First-principles data

Formula	Symmetry	System	Functional	Remark	Result	experiment
TlSr2La4Hf10Se6S20	C2/m, monoclinic	-	r2SCAN	-	calculated E_g 0.00 eV	-
GdPaSn2V8O28	P-1, triclinic	-	r2SCAN	-	formation energy per atom -2.62 eV atom⁻¹	-
Pb3InRu4O14(001) surface	C2, monoclinic	-	r2SCAN	-	γ_surf 1.02 J/m2	-
Li2BaMg2Si2	R-3m, rhombohedral	-	r2SCAN+rVV10	-	volume 22.3 Å³/atom	volume 22.52 Å³/atom (293 K, diffraction)
Li2NiGe(111) surface	F-43m, cubic	no spin	r2SCAN	-	γ_surf 0.75 J/m2	-
Sc2Nb2AlC2Cl	P-6m2, hexagonal	-	r2SCAN	-	K_0 138 GPa	-
BiScSnO6	P42nm	(110) surface	r2SCAN+rVV10	-	VBM depth below vacuum (semi-local functional) 7.93 eV; χ (semilocal DFT) 6.57 eV	-
ArHgXe34	P-6m2, hexagonal	-	rev-vdW-DF2	-	formation energy per atom -0.14 eV atom⁻¹	-
TiReB3(151) surface	Cmcm, orthorhombic	-	PBEsol	-	WF 4.65 eV	-
LiIrTeO6	P-31c	-	r2SCAN	-	mass density 6.66 g/cc; E_hull (compound itself excluded from the hull) 55 meV per atom; cohesive energy E_c 4.24 eV atom⁻¹; Fermi-level density of states 0.19 per eV per atom	-
Sr3SnSeS3	Cm, monoclinic	-	r2SCAN	-	net magnetic moment μ 0.00 Bohr magnetons per atom	-
TlSc3(BO3)4	R32, rhombohedral	-	G0W0 with spin-orbit coupling	-	calculated E_g 3.49 eV	-
V3Ni	Pm-3n	(210) surface	r2SCAN	-	WF 4.24 eV	-
LiCu3I4	Pnma, orthorhombic	H interstitial defect (H_i)	the study of a defect (r2SCAN, against HSE06's band edges)	-	defect formation energy at mid-gap under the most favorable growth conditions 1.23 eV	-
Ba2Ir9Al9	P4/nmm, tetragonal	-	r2SCAN+rVV10	-	formation energy per atom -0.89 eV atom⁻¹	-
NiZn2	P-62m, hexagonal	-	r2SCAN	-	formation energy per atom -0.15 eV atom⁻¹	-
Cu3(BO3)2	I-4	-	r2SCAN+U+rVV10	-	G 37 GPa; Young's modulus 92 GPa	-
scandium oxyorthosilicate	P-1, triclinic	-	HSE06	-	calculated E_g 5.92 eV	-
Na2Sn3ON2	Cm, monoclinic	-	HSE06	-	calculated smallest direct gap 1.95 eV	-
magnesium selenide	P6_3/mmc, hexagonal	-	r2SCAN+rVV10	-	mass density 4.22 g/cc; E_hull (compound itself excluded from the hull) 6 meV per atom; cohesive energy E_c 3.73 eV atom⁻¹	MgSe (phase not stated): cohesive energy 662 kJ/mol, or 3.43 eV per atom (heats of formation); MgSe (rock salt, Fm-3m): density 4.21 g/cm³
M′-type neodymium tantalate	-	-	PBEsol	-	mass density 8.25 g/cc	-
Mo3Ni20B6(311) surface	Fm-3m, cubic	no spin	PBEsol	-	WF 5.05 eV	-
γ-GeSe	P63mc	-	optB86b-vdW	-	volume 24.0 Å³/atom	GeSe (Pnma): volume 22.91 Å³/atom (diffraction)
Ta2W2Co2PbSn	I4/mmm, tetragonal	-	r2SCAN	-	maximum on-site magnetic moment 1.20 μB; J_s 0.00 T; spin polarization ratio at the Fermi energy (absolute value) 0.00 %; energy by which FM order is favored over the best competing order -5 meV per magnetic atom	-
bismuth sulfide	R-3m, rhombohedral	-	r2SCAN+D4	-	barrier height for layer gliding 1.68 meV/Å²; sliding energy barrier (higher value if there are two interlayer gaps) 1.68 meV/Å²	-
V16Mo16O87Se	R3m	-	r2SCAN+rVV10	-	formation energy per atom -2.16 eV atom⁻¹	-
scheelite-type silver perrhenate	-	-	r2SCAN	-	mass density 7.13 g/cc; E_hull (compound itself excluded from the hull) -147 meV per atom; cohesive energy E_c 5.04 eV atom⁻¹	density 6.933 g/cm³
BaHgSe	P4/nmm, tetragonal	-	r2SCAN+rVV10	-	mass density 7.14 g/cc; E_hull (compound itself excluded from the hull) 116 meV per atom; cohesive energy E_c 3.37 eV atom⁻¹	-
HgMnGe2Te2O12	P-3, trigonal	-	r2SCAN+U	-	formation energy per atom -1.47 eV atom⁻¹	-
SrAl2Te2SeS	R3m	-	HSE06	-	calculated E_g 2.54 eV	-
CoMnAl2O6	R3	-	r2SCAN+U	-	maximum on-site magnetic moment 2.66 μB; J_s 0.00 T; energy by which FM order is favored over the best competing order -1 meV per magnetic atom	-
Mo7Si16AsO48	P2	-	r2SCAN+U	the magnetic order is undecided	maximum on-site magnetic moment 1.70 μB; J_s 0.04 T; energy by which FM order is favored over the best competing order -15 meV per magnetic atom	-